First-principles data

At the WC level, the (001) surface of KBr3 [P-1] (7.0 Å film) shows an electron affinity of 3.80 eV.
At the DFT-r2SCAN level, Zn substituting for Bi (ZnBi) in monoclinic Ba$_{2}$BiO$_{6}$Sb (1 in 4) shows a cell parameter a of 10.35 Å, a unit-cell parameter b of 5.985 Å, a lattice constant c of 5.999 Å, an average distance from the dopant site to its 6 nearest neighbors of 2.200 Å and a relative change in volume per atom of -3.655 %.
At the DFT-r2SCAN level, the (010) surface of Co2Pt2Cu [Imm2] (3.6 Å film) shows a mean density of states in a window of roughly ±0.2 eV centred on E$_{F}$ of 0.647 states/eV per atom, a near-E$_{F}$ spin polarization of -49.51 % and a largest atomic spin magnetic moment of 2.217 μB.
According to DFT-HSE06, PbSeTeZn [P2/m] has a calculated band-gap energy of 0.00 eV.
According to DFT-HSE06, the (010) surface of CaInBr3 [Cmcm] (13.8 Å film) has an electron affinity of 2.62 eV.
At the DFT-PBEsol level, AgCdGeLiSe$_{3}$Te [P1] shows an energy of mixing ΔE$_{mix}$ (reference states: Li$_{2}$CdGeSe$_{3}$Te and Ag$_{2}$CdGeSe$_{3}$Te, both in space group Cm) of -2.490 meV/atom.
At the DFT-r2SCAN level, the (100) surface of scandium cobalt antimonide (ScCo$_{4}$Sb$_{2}$) [P4$_{2}$/mnm] (7.3 Å film) shows a net spin moment of 0.99 μB per atom.
According to DFT (LDA), V4GaGeC2 [P-6m2] (remark: doubtful: it includes the strain energy of another functional's geometry) has a formation enthalpy of -0.57 eV/atom.
According to DFT-PBEsol, Cd substituting for Ag (CdAg) in stannite-type silver zinc tin sulfide (1 in 8) (remark: doubtful) has a calculated maximum gap around the Fermi energy of 0.275 eV.
According to rMS-RPBEl, a neutral Mo-site vacancy (VMo) (next to 6 N) in C$_{2}$Mo$_{3}$N$_{2}$Ti [P$\bar{6}$m2] (32-atom cell) has a mean density of states in a window of roughly ±0.4 eV centred on E$_{F}$ of 0.630 states/eV per atom.
At the rev-vdW-DF2 level, Bi substituting for Se (BiSe) in a sheet of MgPSe$_{3}$ (1 in 24) (remark: doubtful) shows an electron affinity of 5.06 eV.
According to DFT-r2SCAN, Sn substituting for Ga (SnGa) in La-Y-Ga compound LaY$_{2}$Ga$_{6}$ [P$\bar{3}$1m] (1 in 18) has a cell parameter a of 7.349 Å, a lattice constant c of 4.269 Å, an average distance from the dopant site to its 3 nearest neighbors of 2.587 Å and a relative change in volume per atom of 1.390 %.
At the PET-OMat-S (machine-learned potential) level, the (10$\bar{1}$0) surface of Nb$_{2}$C (diniobium carbide) [P$\bar{3}$m1] (13.5 Å film) shows a surface energy of 2.76 J/m².
According to MACE-MPA-0 (machine-learned potential), the Ba-Ca-Mg compound Ba$_{6}$CaMg [I4/mmm] has an average volume per atom of 54.3 A^3/atom.
According to HISS, a (001)-oriented film of lead ruthenium bismuth oxide (Pb$_{2}$RuBiO$_{6}$) (about 8 Å thick (on the ordered crystal's own axes), with Ba for the outermost Pb) has a valence band maximum below the vacuum level of 3.84 eV.
According to r2SCAN+D3(BJ), the (100) surface of Li2Ta3N5 [C2/m] (9.7 Å film) has an E$_{vac}$ − E$_{F}$ of 3.01 eV.
At the DFT (LDA) level, a free-standing 2D crystal of Bi$_{2}$SSb$_{2}$Te$_{5}$ [Cm] (1 layer) shows a cleaving energy of 0.27 J/m².
At the PET-OMat-S (machine-learned potential) level, Cd$_{4}$S$_{2}$Se$_{3}$Zn [C2] shows an average volume per atom of 27.0 A^3/atom.
At the DFT-PBEsol level, the (010) surface of Sc-Au compound ScAu$_{5}$ [C2/m] (8.1 Å film) shows an E$_{vac}$ − E$_{F}$ of 4.61 eV.
According to DFT-HSE06, the (010) surface of silver manganese oxide (AgMnO$_{2}$) [C2/m] (8.6 Å film) (remark: not the ground state) has a calculated band-gap energy of 1.94 eV. Measurements on bulk AgMnO2 (C2/m) find a band gap of 1.43 eV (powder, indirect optical transition).
At the DFT-PBEsol level, neutral antisite Zn on the Hg sublattice (ZnHg) (site 2 of 2) in cadmium mercury zinc sulfide (Cd$_{5}$Hg$_{2}$ZnS$_{8}$) [Cm] (48-atom cell, from the pure elements) shows a formation enthalpy of -1.16 eV.
According to mBEEF, the (11$\bar{2}$0) surface of potassium iridium sulfide (KIrS$_{2}$) [R$\bar{3}$m] (7.4 Å film) has a valence band maximum below the vacuum level of 3.83 eV.
According to DFT-PBEsol, the (11$\bar{2}$0) surface of barium platinum aluminum phosphide (Ba$_{2}$Pt$_{6}$AlP) [R$\bar{3}$m] (9.8 Å film) has an E$_{vac}$ − E$_{F}$ of 4.40 eV.
According to DFT-r2SCAN, Pb substituting for Sn (11-fold site) in Pd2Sn [P-62m] (11.1% Pb) (remark: doubtful) has a mean density of states in a window of roughly ±0.4 eV centred on E$_{F}$ of 0.285 states/eV per atom.